{"formula": "Mg3Au2In4", "sg": "C2/m", "xc": "PBEsol", "mass density [g/cc]": 7.728, "average nearest-neighbor distance ⟨dNN⟩ [Å]": 2.764, "a [Å]": 12.92, "b-axis lattice constant [Å]": 4.303, "unit-cell edge length c [Å]": 8.838, "lattice angle β of the conventional cell [degrees]": 125.9}
{"formula": "Cd3HgSn2Si2P8", "sg": "C2", "xc": "r2SCAN", "mass density [g/cc]": 4.787, "average nearest-neighbor distance ⟨dNN⟩ [Å]": 2.346, "a [Å]": 8.195, "b-axis lattice constant [Å]": 11.13, "unit-cell edge length c [Å]": 8.210, "lattice angle β of the conventional cell [degrees]": 90.01}
{"formula": "Sr4PSbCl2", "sg": "P2/m", "xc": "HSE06", "mass density [g/cc]": 3.630, "average nearest-neighbor distance ⟨dNN⟩ [Å]": 3.112, "a [Å]": 7.672, "b-axis lattice constant [Å]": 4.578, "unit-cell edge length c [Å]": 7.994, "lattice angle β of the conventional cell [degrees]": 110.7}
{"formula": "HfZrPt16", "sg": "C2/m", "xc": "PBEsol", "mass density [g/cc]": 20.29, "average nearest-neighbor distance ⟨dNN⟩ [Å]": 2.776, "a [Å]": 9.258, "b-axis lattice constant [Å]": 8.390, "unit-cell edge length c [Å]": 7.892, "lattice angle β of the conventional cell [degrees]": 115.1}
{"formula": "AgLiCdSiSe2S2", "sg": "P1", "xc": "r2SCAN", "mass density [g/cc]": 4.320, "average nearest-neighbor distance ⟨dNN⟩ [Å]": 2.311, "a [Å]": 5.645, "b-axis lattice constant [Å]": 5.652, "unit-cell edge length c [Å]": 6.965, "mean bond length at the S site for 4-fold coordination [Å]": 2.415}
{"formula": "Au4Cu2ZrPbTe8", "sg": "Amm2", "xc": "r2SCAN", "mass density [g/cc]": 7.538, "average nearest-neighbor distance ⟨dNN⟩ [Å]": 2.627, "a [Å]": 8.859, "b-axis lattice constant [Å]": 8.857, "unit-cell edge length c [Å]": 12.55, "mean bond length at the Pb site for 4-fold coordination [Å]": 2.939}
{"formula": "Ba2CaMgCd2P2As2", "sg": "Cm", "xc": "r2SCAN", "mass density [g/cc]": 4.882, "average nearest-neighbor distance ⟨dNN⟩ [Å]": 2.801, "a [Å]": 17.70, "b-axis lattice constant [Å]": 4.330, "unit-cell edge length c [Å]": 6.886, "lattice angle β of the conventional cell [degrees]": 90.74}
{"formula": "FeCo4Si3", "sg": "Cmmm", "xc": "PBEsol", "mass density [g/cc]": 7.556, "average nearest-neighbor distance ⟨dNN⟩ [Å]": 2.340, "a [Å]": 6.301, "b-axis lattice constant [Å]": 7.255, "unit-cell edge length c [Å]": 3.613, "mean bond length at the Fe site for 8-fold coordination [Å]": 2.396}
{"formula": "Y4Co2Ni6SiGe7", "sg": "I-42m", "xc": "r2SCAN", "mass density [g/cc]": 7.253, "average nearest-neighbor distance ⟨dNN⟩ [Å]": 2.488, "a [Å]": 5.697, "unit-cell edge length c [Å]": 19.21, "mean bond length at the Ge site for 4-fold coordination [Å]": 2.362, "mean bond length at the Si site for 4-fold coordination [Å]": 2.305}
{"formula": "LuPd2Au2", "sg": "C2/m", "xc": "r2SCAN", "mass density [g/cc]": 14.79, "average nearest-neighbor distance ⟨dNN⟩ [Å]": 2.851, "a [Å]": 9.066, "b-axis lattice constant [Å]": 4.139, "unit-cell edge length c [Å]": 6.423, "lattice angle β of the conventional cell [degrees]": 133.3}
{"formula": "La3YBi2Sb2", "sg": "Cmmm", "xc": "r2SCAN", "mass density [g/cc]": 6.972, "average nearest-neighbor distance ⟨dNN⟩ [Å]": 3.234, "a [Å]": 9.232, "b-axis lattice constant [Å]": 13.04, "unit-cell edge length c [Å]": 4.619, "mean bond length at the Sb site for 6-fold coordination [Å]": 3.264}
{"formula": "MoWRe2S4Te4", "sg": "Cm", "xc": "r2SCAN+D3(BJ)", "mass density [g/cc]": 8.288, "average nearest-neighbor distance ⟨dNN⟩ [Å]": 2.492, "a [Å]": 27.39, "b-axis lattice constant [Å]": 3.268, "unit-cell edge length c [Å]": 5.898, "lattice angle β of the conventional cell [degrees]": 101.5}
{"formula": "Pt5PdCo6", "sg": "Immm", "xc": "r2SCAN", "remark": "doubtful: the cells may be in different spin or electronic states, so their differences needn't come from the stated change", "mass density [g/cc]": 14.92, "average nearest-neighbor distance ⟨dNN⟩ [Å]": 2.643, "a [Å]": 3.784, "b-axis lattice constant [Å]": 7.459, "unit-cell edge length c [Å]": 11.32}
{"formula": "Hf3Ag2", "sg": "I4/mmm", "xc": "r2SCAN", "mass density [g/cc]": 12.53, "average nearest-neighbor distance ⟨dNN⟩ [Å]": 2.913, "mean bond length at the Hf site for 8-fold coordination [Å]": 3.022}
{"formula": "La4Co2Si3Ge", "sg": "Cm", "xc": "r2SCAN", "mass density [g/cc]": 6.124, "average nearest-neighbor distance ⟨dNN⟩ [Å]": 2.622, "a [Å]": 11.13, "b-axis lattice constant [Å]": 4.183, "unit-cell edge length c [Å]": 10.91, "lattice angle β of the conventional cell [degrees]": 117.6}
{"formula": "Ba2SrCd6N6", "sg": "P-31m", "xc": "r2SCAN", "mass density [g/cc]": 7.055, "average nearest-neighbor distance ⟨dNN⟩ [Å]": 2.433, "a [Å]": 6.702, "unit-cell edge length c [Å]": 6.781, "mean bond length at the Sr site for 6-fold coordination [Å]": 2.811, "mean bond length at the Ba site for 6-fold coordination [Å]": 2.843}
{"formula": "Sr3V2O8", "sg": "R-3m", "experiment": "a = 5.62, c = 20.113 Å (powder, 295 K, X-ray diffraction)", "xc": "HSE06", "mass density [g/cc]": 4.438, "average nearest-neighbor distance ⟨dNN⟩ [Å]": 1.878, "a [Å]": 5.643, "unit-cell edge length c [Å]": 20.06, "mean bond length at the Sr site for 6-fold coordination [Å]": 2.650}
{"formula": "Ge5C3", "sg": "I-42m", "xc": "r2SCAN", "mass density [g/cc]": 5.808, "average nearest-neighbor distance ⟨dNN⟩ [Å]": 2.056, "a [Å]": 4.866, "unit-cell edge length c [Å]": 9.639, "mean bond length at the Ge site for 3-fold coordination [Å]": 2.094}
{"formula": "Hf3V3Ag4", "sg": "Amm2", "xc": "r2SCAN", "mass density [g/cc]": 10.73, "average nearest-neighbor distance ⟨dNN⟩ [Å]": 2.757, "a [Å]": 4.608, "b-axis lattice constant [Å]": 4.610, "unit-cell edge length c [Å]": 16.31, "mean bond length at the V site for 8-fold coordination [Å]": 2.769}
{"formula": "Zr2Ti2TeSe4S3", "sg": "Pm", "xc": "r2SCAN+D3(BJ)", "mass density [g/cc]": 4.811, "average nearest-neighbor distance ⟨dNN⟩ [Å]": 2.533, "a [Å]": 6.318, "b-axis lattice constant [Å]": 3.642, "unit-cell edge length c [Å]": 12.27, "lattice angle β of the conventional cell [degrees]": 90.02}
{"formula": "Zn2SeO3", "sg": "Pn-3m", "xc": "r2SCAN", "mass density [g/cc]": 5.728, "average nearest-neighbor distance ⟨dNN⟩ [Å]": 2.298, "a [Å]": 5.307, "mean bond length at the O site for 4-fold coordination [Å]": 2.298, "mean bond length at the Se site for 4-fold coordination [Å]": 2.298}
{"formula": "Ta3NbRu6", "sg": "Amm2", "xc": "r2SCAN", "mass density [g/cc]": 13.16, "average nearest-neighbor distance ⟨dNN⟩ [Å]": 2.624, "a [Å]": 4.487, "b-axis lattice constant [Å]": 4.486, "unit-cell edge length c [Å]": 15.57, "mean bond length at the Ta site for 8-fold coordination [Å]": 2.687}
{"formula": "Mg2Pt4Al3Ga", "sg": "Pmm2", "xc": "r2SCAN", "mass density [g/cc]": 9.794, "average nearest-neighbor distance ⟨dNN⟩ [Å]": 2.580, "mean bond length at the Ga site for 4-fold coordination [Å]": 2.560, "mean bond length at the Al site for 4-fold coordination [Å]": 2.605}
{"formula": "Ti3Rh6SnGe2", "sg": "Immm", "xc": "r2SCAN", "mass density [g/cc]": 9.741, "average nearest-neighbor distance ⟨dNN⟩ [Å]": 2.634, "a [Å]": 4.010, "b-axis lattice constant [Å]": 7.217, "unit-cell edge length c [Å]": 12.07, "mean bond length at the Sn site for 12-fold coordination [Å]": 2.801}
{"formula": "CoPt7Ge4", "sg": "Pm", "xc": "r2SCAN", "mass density [g/cc]": 15.68, "average nearest-neighbor distance ⟨dNN⟩ [Å]": 2.459, "a [Å]": 6.004, "b-axis lattice constant [Å]": 3.907, "unit-cell edge length c [Å]": 7.745, "lattice angle β of the conventional cell [degrees]": 91.97}
{"formula": "La4Co3NiO10", "sg": "P-1", "xc": "HSE06", "mass density [g/cc]": 6.799, "average nearest-neighbor distance ⟨dNN⟩ [Å]": 1.996, "a [Å]": 5.569, "b-axis lattice constant [Å]": 5.582, "unit-cell edge length c [Å]": 7.521, "mean bond length at the Ni site for 4-fold coordination [Å]": 2.039}
{"formula": "Ba8Mg2InSn", "sg": "I4/mmm", "xc": "r2SCAN", "mass density [g/cc]": 3.896, "average nearest-neighbor distance ⟨dNN⟩ [Å]": 3.681, "a [Å]": 6.119, "unit-cell edge length c [Å]": 31.43, "mean bond length at the In site for 8-fold coordination [Å]": 3.637, "mean bond length at the Sn site for 8-fold coordination [Å]": 3.637}
{"formula": "Mn2Se3", "sg": "R-3", "xc": "PBEsol", "mass density [g/cc]": 6.490, "average nearest-neighbor distance ⟨dNN⟩ [Å]": 2.453, "a [Å]": 6.117, "unit-cell edge length c [Å]": 16.43, "mean bond length at the Mn site for 6-fold coordination [Å]": 2.470}
{"formula": "CsRbK2PdPtTe4", "sg": "P1", "xc": "HSE06", "mass density [g/cc]": 5.197, "average nearest-neighbor distance ⟨dNN⟩ [Å]": 3.049, "mean bond length at the Pt site for 4-fold coordination [Å]": 2.651, "mean bond length at the Pd site for 4-fold coordination [Å]": 2.658}
{"formula": "YCrFeCoC", "sg": "Pmmm", "xc": "PBEsol", "mass density [g/cc]": 7.394, "average nearest-neighbor distance ⟨dNN⟩ [Å]": 2.115, "mean bond length at the Fe site for 2-fold coordination [Å]": 1.947, "mean bond length at the Cr site for 2-fold coordination [Å]": 1.983}
{"formula": "Mg2Pt5As2", "sg": "P4/mmm", "xc": "r2SCAN", "mass density [g/cc]": 12.98, "average nearest-neighbor distance ⟨dNN⟩ [Å]": 2.578, "a [Å]": 4.172, "unit-cell edge length c [Å]": 8.627, "mean bond length at the As site for 5-fold coordination [Å]": 2.401}
{"formula": "In2Al5GaTe4S4", "sg": "Cm", "xc": "HSE06+D3", "mass density [g/cc]": 4.073, "average nearest-neighbor distance ⟨dNN⟩ [Å]": 2.515, "a [Å]": 34.35, "b-axis lattice constant [Å]": 3.872, "unit-cell edge length c [Å]": 6.705, "lattice angle β of the conventional cell [degrees]": 101.2}